{"formula": "RuNiAl2", "sg": "P4/mmm", "case": "(110) surface, 6.3 Å film", "xc": "DFT-PBEsol", "E_surf [J/m^2]": 2.2}
{"formula": "TiVSi4", "sg": "P2/c", "case": "(001) surface, 8.1 Å film", "xc": "r2SCAN+rVV10", "remark": "doubtful: it includes the strain energy of another functional's geometry", "E_surf [J/m^2]": 2.7}
{"formula": "AlIn2P3", "sg": "P-3m1", "case": "(10-10) surface plane, 6.5 Å film", "xc": "CHGNet 0.3.0 (machine-learned potential)", "E_surf [J/m^2]": 0.1}
{"formula": "ZnMgO2", "sg": "C2/m", "case": "(010) surface plane, 7.6 Å film", "xc": "HSE06@PBE", "theoretical E_g [eV]": 2.4, "experiment": "ZnMgO2 (alloy, P63mc): band gap = 4.5 eV (film)"}
{"formula": "fcc copper", "case": "Li substitutional (LiCu), 1 in 27", "xc": "DFT-PBE", "electronic DOS in a window of about ±0.4 eV centered on the Fermi energy [states/eV per atom]": 0.289}
{"formula": "Ga2In4Se3S3", "case": "freestanding sheet", "xc": "SCAN", "ionisation energy [eV]": 6.3}
{"formula": "Ga2AlP3", "sg": "Cmc2_1", "xc": "GFN1-xTB (tight binding)", "formation energy referenced to the P63mc phases of GaP and AlP [meV per atom]": -42.12}
{"formula": "WMoSe4", "sg": "P-3m1", "case": "Cr on the W site (CrW), 25% Cr", "xc": "rev-vdW-DF2", "remark": "doubtful", "lattice parameter along the a axis [Å]": 3.291, "c lattice constant [Å]": 26.03, "average nearest-neighbor distance at the 6-coordinate dopant site [Å]": 2.450, "change in average atomic volume [%]": -1.098}
{"formula": "α-cristobalite silicon(IV) oxide", "sg": "P4_32_12", "case": "(001) surface plane, 8.8 Å film", "xc": "DFT-PBEsol", "E_surf [J/m^2]": 2.1, "experiment": "SiO2 (phase not stated): mean surface energy = 0.287 J/m²"}
{"formula": "MoSTe", "sg": "P-3m1", "xc": "PBE+D3(BJ)", "remark": "doubtful: the gap is so narrow that the bands may be crossed or inverted", "theoretical E_g [eV]": 0.0}
{"formula": "ScAlO3 (scandium orthoaluminate)", "sg": "R-3", "case": "(11-20) surface plane, 7.6 Å film", "xc": "rigid-ion Morse (force field)", "E_surf [J/m^2]": 2.1}
{"formula": "ZrSiC2", "sg": "P6_3mc", "case": "(10-10) surface plane, 5.7 Å film", "xc": "DFT-PBEsol", "ionisation energy [eV]": 3.0}